formula, symmetry, system, theory, remark, highest zone-center phonon [cm-1], observed
BaGa₂Pt₂Sr, #164, -, MACE-MPA-0 (machine-learned potential), without LO-TO splitting, 160, -
AgAuPt₂Zr₈, #139, "(100) biaxial strain, ε = -0.8%", MACE-MPA-0 (machine-learned potential), without LO-TO splitting, 218, -
1T-S₂Ta, -, "(0001) biaxial strain, ε = +1.2%", rVV10, without LO-TO splitting, 355, "unstrained S2Ta (2H, P63/mmc): highest zone-centre phonon 400 cm⁻¹ (Raman spectroscopy)"
AlGeNi, #216, -, N12, without LO-TO splitting, 296, -
CaYS2, P63/mmc, -, PBEsol, without LO-TO splitting, 298, -
CrB-type BNb, #63, sheared by +4.5% between the [001] and [010] axes, HSE06, without LO-TO splitting, 652, -
F₄Sn, #217, at a pressure of 6 GPa, PBEsol+D3(BJ), without LO-TO splitting, 598, -
InGaS2Se, Cm, +0.75% biaxial strain in the (001) plane, PBEsol, without LO-TO splitting, 319, -
Ag₃PSe₄, #215, -, HSE06, without LO-TO splitting, 392, -
CsCl-type MnRh, -, "(110) biaxial strain, ε = +1.6%", HSEsol, without LO-TO splitting, 234, -
Mo3Ru2Ni, P-6m2, -, HSEsol, without LO-TO splitting, 259, -
TiIr, Cmmm, -1.5% biaxial strain in the (001) plane, r2SCAN, without LO-TO splitting, 321, -
HgNScZr₂, #123, -, PET-OMat-S (machine-learned potential), without LO-TO splitting, 529, -
ferroelectric orthorhombic O₂Zr, -, sheared by +2.4% between the [001] and [010] axes, r2SCAN, without LO-TO splitting, 724, "unstrained O2Zr (monoclinic, P21/c): highest zone-centre phonon 753 cm⁻¹ (powder, Raman spectroscopy)"
NiAs-type CuSn, -, "(101̄0) biaxial strain, ε = +2.4%", optB88-vdW, without LO-TO splitting, 164, -
B₃V₂, #63, "(001) biaxial strain, ε = +1%", r2SCAN, without LO-TO splitting, 926, -
LiNaS₄Ta₂, #164, "-1.5% (0001) biaxial strain, out-of-plane dimension fixed", HSE06, without LO-TO splitting, 449, -
Cs2SiCl6, Fm-3m, -, PBEsol, without LO-TO splitting, 411, -
Al₅MoNbPt, #25, -, MACE-MPA-0 (machine-learned potential), without LO-TO splitting, 367, -
AsIn₅Sb₄, #160, -, r2SCAN, without LO-TO splitting, 207, -
HfO₄Sr₂, #55, -, PBEsol, without LO-TO splitting, 631, -
AuCl₄Li₃, #160, -, PET-OMat-S (machine-learned potential), without LO-TO splitting, 412, -
C₂RhY, #38, uniaxial [010] strain of +1%, PET-MAD-S 1.6 (machine-learned potential), without LO-TO splitting, 1415, -
CdCu₂S₂Se₂Zr, #42, -, r2SCAN, without LO-TO splitting, 357, -